First-principles data

SnCdPAs (P1), sulfur-for-phosphorus substitution, substituted fraction x = 1/10 | MS1 | calculated gap between filled and empty levels 0.000 eV
UO2Br (Cmcm), free-standing 2D crystal, 2-layer | TASK | ionization energy 6.18 eV
ScBN2(11-20) slab (P3m1), film thickness 4.6 Å | MACE-MPA-0 (machine-learned potential) | surface energy 0.02 J/m2
intermetallic MnCuZn6 (P4/mmm), neutral manganese-on-copper antisite, 32-atom host supercell | PBEsol+DMFT | largest lasting moment of a d shell in the paramagnet 2.870 μB | largest instantaneous moment of a d shell 3.111 μB
Ti3HfC2N2 (Pmmm), neutral missing nitrogen atom (next to 2 Hf and 4 Ti), vs. pure elements, 32 atoms/cell | PET-OMAD-S (machine-learned potential) | defect formation energy 3.35 eV
ScBa2SbO6 (Fm-3m) | GW (G0W0@r2SCAN) | calculated widest gap near the Fermi level 5.964 eV | calculated gap between filled and empty levels 5.964 eV; vs measured: band gap = 4.2 eV (powder, diffuse reflectance)
iridium platinum germanide IrPtGe2 (P2_1/m), neutral missing platinum atom, 32-atom host supercell | r2SCAN | density of states within about 0.4 eV of the Fermi level 0.217 states/eV per atom
cerium iron phosphide CeFe2P2 (I4/mmm), (100) surface, film thickness 5.7 Å | PBEsol | density of states within about 0.2 eV of the Fermi level 1.565 states/eV per atom
intermetallic ScTaCr4 (F-43m), hafnium-for-scandium substitution, substituted fraction x = 1/4 | r2SCAN+SOC | density of states within about 0.4 eV of the Fermi level 0.571 states/eV per atom
AgBS2, (001)-oriented slab, about 9 Å thick, orientation given in the ordered crystal's axes, with tellurium in place of the outermost sulfur | r2SCAN | calculated band gap 1.78 eV
intermetallic RuRh2Ga3(101) slab (P4/mmm), film thickness 8.5 Å | HSE06 (remark: doubtful: it includes the strain energy of another functional's geometry) | surface energy 2.28 J/m2
titanium molybdenum sulfide Ti2Mo3S10 (Cm), free-standing 2D crystal, number of layers: 1 | rVV10 | ionization energy 6.23 eV
A15 AlNb3, antimony-for-aluminum substitution, substituted fraction x = 1/8 | r2SCAN | density of states within about 0.4 eV of the Fermi level 1.158 states/eV per atom
ruthenium gallium phosphide Ru2GaP (P4/mmm), neutral missing ruthenium atom, 32-atom host supercell | r2SCAN+SOC (remark: doubtful: the average over energy may be far from the value at the Fermi level itself, and can even change the other way) | density of states within about 0.4 eV of the Fermi level 0.296 states/eV per atom
V2AlC MAX phase (P63/mmc) | LDA | density of states within about 0.4 eV of the Fermi level 0.528 states/eV per atom
Ca8Pd3Au3Zn2 (Fmm2) | OFR2 (remark: doubtful: it includes the strain energy of another functional's geometry) | energy of mixing from Ca4Au3Zn and Ca4Pd3Zn in the Pmm2 structure -10.32 meV/atom
intermetallic HfTiV2Mo8 (Pmm2) | r2SCAN | volume 16.7 Å³/atom
CrIr2Rh (I4/mmm), (100) surface, 7.5 Å film | r2SCAN | density of states within about 0.2 eV of the Fermi level 1.181 states/eV per atom | spin polarisation near the Fermi level 15.63 % | largest spin moment on one atom 3.127 μB
D019 Fe3Ge(10-11) slab (P6_3/mmc), film thickness 12.0 Å | PBEsol | work function 4.37 eV
Sc2NiIn8 (P4/mmm), neutral B interstitial, 33-atom cell | HISS | density of states within about 0.4 eV of the Fermi level 0.308 states/eV per atom
AlIn5As3Sb3 (Amm2) | TM | density of states within about 0.4 eV of the Fermi level 0.347 states/eV per atom
LaCu4AsP2 (P4/nmm), neutral Cu-on-La antisite, 32-atom cell | HSE06 | density of states within about 0.4 eV of the Fermi level 0.185 states/eV per atom
ZnPS3 (R-3) | SevenNet-l3i5+D3(BJ) (machine-learned potential) | volume 18.9 Å³/atom
Ca3Sc2HfAs6 (C2/m), (010) surface, 17.7 Å film | optPBE-vdW (remark: doubtful: it includes the strain energy of another functional's geometry) | surface energy 0.90 J/m2
ZnCd2SSe2 (Pm), bromine-for-selenium substitution (site 3 of 4), substituted fraction x = 1/8 | PBEsol | substitution energy 0.67 eV
Hf3Zr4N7 (R3), C substituting for N (site 2 of 3), 1 in 14 | HSE06 | density of states within about 0.4 eV of the Fermi level 0.279 states/eV per atom
rubidium tin indium chloride RbSnInCl6 (P312) | r2SCAN+D3(BJ)+SOC (remark: doubtful) | hole mass (harmonic mean over directions) 6.582 m_e
tungsten thallium silicide W9Tl2Si16 (P1), two solute atoms far from each other | SCAN+rVV10 (remark: doubtful: it includes the strain energy of another functional's geometry) | interaction energy of the pair (negative for attraction) -0.379 eV
Sc2SiS, (11-20)-oriented slab, slab thickness ca. 7 Å, Miller indices {110} in the underlying cubic lattice, Ga substitution at the outermost Sc positions | HSEsol+SOC | calculated band gap 0.00 eV
zirconium germanide Zr2Ge (I4/mcm) | MACE-MPA-0 (machine-learned potential) | energy of formation -0.74 eV/atom
intermetallic TaNbSn4 (I4/mcm), neutral niobium-on-tin antisite, 24-atom host supercell | r2SCAN | density of states within about 0.4 eV of the Fermi level 0.550 states/eV per atom
YTlSeTe (P-6m2), neutral Se interstitial, 32-atom cell, from the pure elements | HSE06 | defect formation energy 0.52 eV